{"compound": "ordered In1.5Ga0.5O3", "space_group": "No. 148", "method": "r2SCAN", "average volume per atom [Å3/atom]": 12}
{"compound": "Ruddlesden-Popper Ba4Zr3S10", "space_group": "No. 139", "method": "r2SCAN+rVV10", "average volume per atom [Å3/atom]": 26}
{"compound": "BaAu2SnS4", "space_group": "No. 23", "method": "r2SCAN+rVV10", "average volume per atom [Å3/atom]": 26}
{"compound": "Nb2CH", "space_group": "No. 156", "method": "r2SCAN", "average volume per atom [Å3/atom]": 11}
{"compound": "NiAs-type PtSn", "method": "r2SCAN", "average volume per atom [Å3/atom]": 20, "observed": "volume 19.91 Å³/atom (diffraction)"}
{"compound": "A15 W3Si", "space_group": "Pm-3n", "method": "r2SCAN", "average volume per atom [Å3/atom]": 15}
{"compound": "Tm3PbC", "space_group": "Pm-3m", "method": "r2SCAN", "average volume per atom [Å3/atom]": 22}
{"compound": "Sr2GeO4", "space_group": "No. 227", "method": "HSE06", "average volume per atom [Å3/atom]": 15}
{"compound": "Sc3Bi2Se", "space_group": "No. 70", "method": "r2SCAN", "average volume per atom [Å3/atom]": 25}
{"compound": "cubic perovskite RbMgF3", "method": "rev-vdW-DF2", "average volume per atom [Å3/atom]": 14}
{"compound": "PdGe2", "space_group": "Pnnm", "method": "r2SCAN+rVV10", "average volume per atom [Å3/atom]": 17}
{"compound": "Na4Mn5O12", "space_group": "C2/c", "method": "r2SCAN", "average volume per atom [Å3/atom]": 11}
{"compound": "Ca2V2O7", "space_group": "P-1", "method": "r2SCAN+rVV10", "average volume per atom [Å3/atom]": 13}
{"compound": "Na2ReBr6", "space_group": "No. 148", "method": "r2SCAN+rVV10", "average volume per atom [Å3/atom]": 28}
{"compound": "BeB2C2", "space_group": "No. 59", "method": "HSE06", "average volume per atom [Å3/atom]": 8}
{"compound": "rock-salt LaO", "method": "r2SCAN", "average volume per atom [Å3/atom]": 17}
{"compound": "perovskite KZnF3", "method": "r2SCAN", "average volume per atom [Å3/atom]": 13, "observed": "volume 13.29 Å³/atom (diffraction)"}
{"compound": "LuSn2", "space_group": "No. 63", "method": "r2SCAN", "average volume per atom [Å3/atom]": 25}
{"compound": "AlAsO3", "space_group": "No. 62", "method": "HSE06", "average volume per atom [Å3/atom]": 10}
{"compound": "Ba(N3)Cl", "space_group": "No. 11", "method": "r2SCAN", "average volume per atom [Å3/atom]": 19}
{"compound": "MnCo6Al5", "space_group": "Cmmm", "method": "r2SCAN", "average volume per atom [Å3/atom]": 11}
{"compound": "ordered Mg0.2Zn0.8O", "space_group": "No. 156", "method": "r2SCANh", "average volume per atom [Å3/atom]": 12}
{"compound": "Ba3In4O9", "space_group": "No. 155", "method": "r2SCAN0", "average volume per atom [Å3/atom]": 15}
{"compound": "CaCu2O2", "space_group": "No. 141", "method": "r2SCAN+rVV10", "average volume per atom [Å3/atom]": 13}
{"compound": "SrZn2As2", "space_group": "No. 164", "method": "r2SCAN", "average volume per atom [Å3/atom]": 22}
{"compound": "K6ZnSe4", "space_group": "No. 186", "method": "r2SCAN", "average volume per atom [Å3/atom]": 32}
{"compound": "MgRu2O6", "space_group": "No. 136", "method": "r2SCAN", "average volume per atom [Å3/atom]": 11}
{"compound": "TbTiO3F", "space_group": "P21/c", "method": "HSEsol", "average volume per atom [Å3/atom]": 12}
{"compound": "BaAg6Ge2", "space_group": "No. 123", "method": "r2SCAN+rVV10", "average volume per atom [Å3/atom]": 20}
{"compound": "ordered Mg0.8Zn0.2Se", "space_group": "No. 36", "method": "HSEsol", "average volume per atom [Å3/atom]": 25}
{"compound": "Cs5ReO6", "space_group": "C2/m", "method": "rev-vdW-DF2", "average volume per atom [Å3/atom]": 22}
{"compound": "TlBiP2Se6", "space_group": "No. 14", "method": "r2SCAN+rVV10", "average volume per atom [Å3/atom]": 27, "observed": "volume 26.36 Å³/atom (273 K, diffraction)"}